First-principles data

Within WC, a (10-10) film of MnBi (about 11 Å thick) is found to have a density of states within about 0.2 eV of the Fermi level of 0.518 states/eV per atom, a spin polarisation near the Fermi level of -1.53 % and a largest spin moment on one atom of 3.532 μB.
Within DFT-PBEsol, Al substituting for Si in Ir4SiGe3 [R3, #146] (1 in 4) (remark: doubtful) is found to have a density of states within about 0.4 eV of the Fermi level of 0.256 states/eV per atom.
A sheet of Hf2S2TeSe was studied in DFT-PBEsol (remark: doubtful), where its work function equals 4.9 eV.
Within DFT (LDA), a sheet of Hf3S3Te2Se [P31m, #157] (1 layer) (remark: doubtful) is found to have an electron affinity of 5.0 eV.
Within DFT (r2SCAN), Sb substituting for Pb (site 2 of 2) in Pb4CdSnTe6 [P-3m1] (1 in 12) (remark: doubtful: it includes the strain energy of another functional's geometry) is found to have a substitution energy of 1.5 eV.
B33 HfNi [Cmcm] was studied in DFT-PBE, where its volume equals 16 Å³/atom.
Within HSE06@PBE, a sheet of β-tellurium(IV) oxide [Pbca, #61] (1 layer) is found to have a calculated smallest direct gap of 3.693 eV. In the lab, TeO2 (Pbca) shows a band gap of 3.66 eV (nanostructure, 2 layers, scanning tunnelling spectroscopy).
Mg2GeSiN4 [Pc, #7] was studied in DFT-PBEsol, where its mean distance from Ge to its 4 nearest neighbours equals 1.865 Å.